First-principles data

We ran MACE-MPA-0 (machine-learned potential) on HfFe6Ge6 (space group P6/mmm) and found that its cell volume per atom is 13.8 A^3/atom. Experimentally, it has a volume of 13.48 Å³/atom (diffraction).

When TiNbO4 (space group I-4m2) (+1.6% biaxial strain in the (001) plane) is calculated with PBE, the cell volume per atom is 12.7 A^3/atom.

When Zn2GaAl3O8 (space group R-3m) is calculated with PBEsol, the cell volume per atom is 9.7 A^3/atom.

We ran MACE-MPA-0 (machine-learned potential) on Pt6TaGeSi (space group P-6) (remark: doubtful: it relaxed to a cell whose proportions differ from the given one's by over 8%) and found that its cell volume per atom is 15.9 A^3/atom.

We ran LDA on ZrO2 (space group P42/nmc) (+1.2% uniaxial strain along [110]) and found that its cell volume per atom is 10.8 A^3/atom. Measurements on unstrained ZrO2 (P42/nmc) find a volume of 11.13 Å³/atom (diffraction).

We ran PBEsol on NbPdGe (space group P4/nmm) and found that its cell volume per atom is 16.3 A^3/atom.

When Pd2RuNiGe2 (space group P-6m2) is calculated with SevenNet-l3i5 (machine-learned potential), the cell volume per atom is 14.0 A^3/atom.

When TlCrS2 (space group R3m) is calculated with MACE-MPA-0 (machine-learned potential), the cell volume per atom is 22.8 A^3/atom. In the lab, TlCrS2 (R3m) shows a volume of 19.80 Å³/atom (diffraction).

We ran PET-MAD-S 1.6 (machine-learned potential) on Cs2HgBiF6 (space group Fm-3m) (2 GPa) and found that its cell volume per atom is 21.3 A^3/atom.

When orthorhombic silicon disulfide (+0.8% equibiaxial strain in (001)) is calculated with PBE+D3(BJ), the cell volume per atom is 24.2 A^3/atom. In experiments on unstrained SiS2 (Ibam), the volume is 24.65 Å³/atom (diffraction).

We ran GFN1-xTB (tight binding) on InGaAlP3 (space group P3m1) and found that its cell volume per atom is 23.1 A^3/atom.

When K2SeBr6 (potassium hexabromoselenate) (space group Fm-3m) (-2% [111] uniaxial strain) is calculated with PBE, the cell volume per atom is 33.5 A^3/atom. Experiment gives unstrained K2SeBr6 (Fm-3m) a volume of 30.91 Å³/atom (diffraction).

We ran PBEsol on Sc2GaAlS6 (space group R3) (-2% [0001] uniaxial strain) and found that its cell volume per atom is 19.0 A^3/atom.

When TaMoSe4 (space group P-6m2) is calculated with rev-vdW-DF2, the cell volume per atom is 21.3 A^3/atom.

When WNbCN (space group P-6m2) is calculated with PBEsol, the cell volume per atom is 12.1 A^3/atom.

We ran PBE on Ge3Si3N8 (space group P-6) and found that its cell volume per atom is 11.7 A^3/atom.